Computed values

DFT (LDA) run on cubic AlYS3 (Pm-3m, no. 221), at 2.5 GPa finished: computed band-gap energy = 0.00 eV
DFT (LDA) run on monoclinic TiZr2GeO8 (Cm, no. 8), +2% biaxial strain in the (100) plane finished: computed band-gap energy = 3.08 eV
PBE+D3(BJ) run on trigonal SnMoS3Se (P3m1, no. 156), on the lattice of VSnS3Se finished: computed band-gap energy = 0.00 eV
PBEsol+D3(BJ) run on K2SeBr6 (Fm-3m), -2% uniaxial strain along [110] finished: computed band-gap energy = 1.05 eV
DFT-PBEsol run on YGaAl2N4 (Cm) finished: computed band-gap energy = 2.11 eV
GW (G0W0@PBEsol) run on trigonal ordered Ga0.5Al0.5N (P3m1, no. 156) finished: computed band-gap energy = 3.90 eV
DFT-PBE run on Nb2Se5 (Pmm2) finished: computed band-gap energy = 0.00 eV
DFT (LDA) run on orthorhombic SnPb4S5 (Immm, no. 71), +6.75% shear strain between [100] and [001] finished: computed band-gap energy = 0.00 eV [lab value: unstrained Pb0.8Sn0.2S (alloy, Pnma): band gap = 1.22 eV (295 K, diffuse reflectance)]